First-principles data

When SrCuSF (P4/nmm) (uniaxial strain ∥ [001]: -3.6%) is calculated with MGGAC, the onset of strong absorption (10 per μm) is 3.455 eV, the reflectance at 589 nm is 16.09 %, the refractive index at 589 nm is 2.340, the extinction coefficient at 589 nm is 0.000, the refractive index at 193 nm is 1.966 and the extinction coefficient at 193 nm is 0.815.

When Au$_5$Pt intermetallic (P$\bar{6}$2m) is calculated with DFT-HSE06, the density of states within about 0.2 eV of the Fermi level is 0.270 states/eV per atom.

We ran DFT-PBEsol on ordered Ge$_{0.8}$Sn$_{0.2}$O (I4) and found that its computed smallest direct gap is 1.047 eV.

We ran MACE-MPA-0 (machine-learned potential) on calcium iridium oxide (CaIrO$_3$) (P6$_3$22) (under 6 GPa) and found that its volume is 13.0 Å³ per atom. Experiment gives CaIrO3 (Cmcm) at ambient pressure a volume of 11.34 Å³/atom (diffraction).

When ZrB$_2$C (R$\bar{3}$m) is calculated with DFT-r2SCAN, the lowest optical phonon at the zone centre (negative if imaginary) is -80.78 cm⁻¹.

When TiNi$_2$ intermetallic (Immm) is calculated with DFT-r2SCAN, the volume is 12.2 Å³ per atom.

When α-WCl$_6$ (under 4.5 GPa) is calculated with PET-OMat-S+D3(BJ) (machine-learned potential), the volume is 21.2 Å³ per atom. As measured, WCl6 (R-3) at ambient pressure has a volume of 25.50 Å³/atom (diffraction).

We ran PBEsol+D3(BJ) on ordered AlAs$_{0.5}$Sb$_{0.5}$ (Aem2) (remark: doubtful: it includes the strain energy of another functional's geometry) and found that its energy of formation is -0.18 eV per atom.